crystal & space group & system & theory & remark & result & measured \\
\hline
chromium(III) selenide & P$\bar{3}$1c & - & r²SCAN & doubtful: the average over energy may be far from the value at the Fermi level itself, and can even change the other way & near-E$_{F}$ spin polarization 86.44 % & - \\
WV$_{3}$Se$_{8}$ & Cm & ultrathin sheet, 2-layer stack & LDA & doubtful & near-E$_{F}$ spin polarization 2.72 % & - \\
RhPd$_{3}$ & I4/mmm & Pt dopant on a Pd site (site 1 of 2), substituted fraction x = 1/24 & r²SCAN & - & near-E$_{F}$ spin polarization -22.63 % & - \\
K2TiSnO6 & P4mm & Pb substituting for Sn, 1 in 4 & r²SCAN & - & near-E$_{F}$ spin polarization -68.86 %; largest on-site spin moment 0.517 Bohr magnetons & - \\
CrAl$_{8}$ (001) & I4/mmm & thickness t = 7.8 Å & HSE06 & doubtful & near-E$_{F}$ spin polarization 3.43 % & - \\
NbRhNi4 & F-43m & Fe substituting for Rh, 1 in 4 & r²SCAN & - & near-E$_{F}$ spin polarization -36.56 %; total magnetic moment per cell 9.315 Bohr magnetons; largest on-site spin moment 3.240 Bohr magnetons & - \\
CaVGe3 & P63/mmc & (11-20) surface, 9.2 Å film & r²SCAN & - & near-E$_{F}$ spin polarization 7.26 %; largest on-site spin moment 1.945 Bohr magnetons & - \\
TiPd$_{2}$Zn & I4/mmm & vanadium dopant on a Ti site, substituted fraction x = 1/8 & PBEsol & - & near-E$_{F}$ spin polarization 9.24 %; total magnetic moment per cell 1.597 Bohr magnetons; largest on-site spin moment 1.548 Bohr magnetons & - \\
CrAl$_{12}$ (001) & Im$\bar{3}$ & thickness t = 7.5 Å & PBEsol & doubtful & near-E$_{F}$ spin polarization -18.31 % & - \\
Co$_{2}$Cu$_{2}$Al & R$\bar{3}$m & Pb dopant on an Al site, substituted fraction x = 1/7 & PBEsol & - & near-E$_{F}$ spin polarization -37.72 %; largest on-site spin moment 1.174 Bohr magnetons & - \\
L12 TiPd$_{3}$ & - & Fe dopant on a Ti site, substituted fraction x = 1/8 & r²SCAN & - & near-E$_{F}$ spin polarization -19.37 %; total magnetic moment per cell 4.68 Bohr magnetons; largest on-site spin moment 3.664 Bohr magnetons & - \\
SrCuGe & P$\bar{6}$m2 & Fe dopant on a Cu site, substituted fraction x = 1/8 & PBEsol & - & near-E$_{F}$ spin polarization -2.71 %; total magnetic moment per cell 2.371 Bohr magnetons; largest on-site spin moment 2.225 Bohr magnetons & - \\
VSe5 & Cmcm & sheet, 2 layers & MS-B86bl & - & near-E$_{F}$ spin polarization 40.88 %; largest on-site spin moment 1.266 Bohr magnetons & - \\
MgCr5Te3Se5 & Cm & - & optB88-vdW & - & near-E$_{F}$ spin polarization 94.24 %; largest on-site spin moment 3.691 Bohr magnetons & - \\
RhNi4Cu4 & I4/mmm & (001) surface, 7.0 Å film & PBEsol & doubtful & near-E$_{F}$ spin polarization -24.74 % & - \\
CsSmS$_{2}$ (11$\bar{2}$0) & R$\bar{3}$m & thickness t = 6.2 Å & PBEsol & - & near-E$_{F}$ spin polarization 99.98 %; largest on-site spin moment 5.307 Bohr magnetons & - \\
Rb2LiVCl6 & R-3m & Tl substituting for Rb (site 1 of 2), 1 in 8 & r²SCAN & - & near-E$_{F}$ spin polarization 100 %; total magnetic moment per cell 8 Bohr magnetons; largest on-site spin moment 1.842 Bohr magnetons & - \\
In$_{3}$Te$_{4}$ & R$\bar{3}$m & Gd dopant on an In site (site 1 of 2), substituted fraction x = 1/12 & r2SCAN+D3(BJ) & - & near-E$_{F}$ spin polarization 3.13 %; total magnetic moment per cell 7.197 Bohr magnetons; largest on-site spin moment 7.064 Bohr magnetons & - \\
Mg$_{2}$ZrNi$_{9}$ & R$\bar{3}$m & Ti dopant on a Zr site, substituted fraction x = 1/4 & PBEsol & doubtful & near-E$_{F}$ spin polarization -9.59 %; total magnetic moment per cell 4.959 Bohr magnetons; largest on-site spin moment 0.163 Bohr magnetons & - \\
MgCr$_{5}$Se$_{8}$ & F$\bar{4}$3m & - & optB88-vdW & - & near-E$_{F}$ spin polarization 99.78 %; largest on-site spin moment 3.841 Bohr magnetons & - \\
Co2FeGe & Pm-3m & - & PBEsol & doubtful & near-E$_{F}$ spin polarization -54.46 % & - \\
hexagonal Mn$_{3}$Ge & P6$_{3}$/mmc & - & r²SCAN & - & near-E$_{F}$ spin polarization -28.89 %; largest on-site spin moment 3.566 Bohr magnetons & ordered moment 2.2 μB (hexagonal, breathing kagome, for Mn, 10 K, polarized neutron diffraction) \\
ordered Hf$_{0.8}$Zr$_{0.2}$Co (110) & P4/mmm & thickness t = 8.8 Å & HSE06 & - & near-E$_{F}$ spin polarization 8.17 % & - \\
HfNi6Si4 & P-6m2 & neutral Ni-on-Si antisite (9-fold site), 33-atom cell & r²SCAN & - & near-E$_{F}$ spin polarization -14.02 %; total magnetic moment per cell 1.069 Bohr magnetons; largest on-site spin moment 0.903 Bohr magnetons & - \\